Calculated properties

tantalum phosphide (TaP) [P6_3/mmc]
functional: PBEsol
bulk modulus K: 159 GPa
expt.: TaP (I41md): bulk modulus = 225 GPa (synchrotron XRD in a diamond anvil cell)

Bi2SSe2 [R3m]
functional: SevenNet-l3i5+D3(BJ) (machine-learned potential)
bulk modulus K: 34 GPa

intermetallic MnRh3Al2 [P4/mmm]
functional: MACE-MPA-0 (machine-learned potential)
remark: not the ground state
bulk modulus K: 194 GPa

intermetallic CaAgGa3 [I-4m2]
functional: PBEsol
bulk modulus K: 67 GPa

cesium chromium fluoride (Cs2CrF5) [P4/mmm]
functional: PET-OMat-S (machine-learned potential)
bulk modulus K: 22 GPa

AgCo8 [I4/mmm]
functional: PET-OMat-S (machine-learned potential)
bulk modulus K: 163 GPa

ScMnTiSi2 [C2/m]
functional: PET-OMat-S (machine-learned potential)
bulk modulus K: 121 GPa

Lu8Fe2InGa5 [I4/mmm]
functional: PBEsol
bulk modulus K: 84 GPa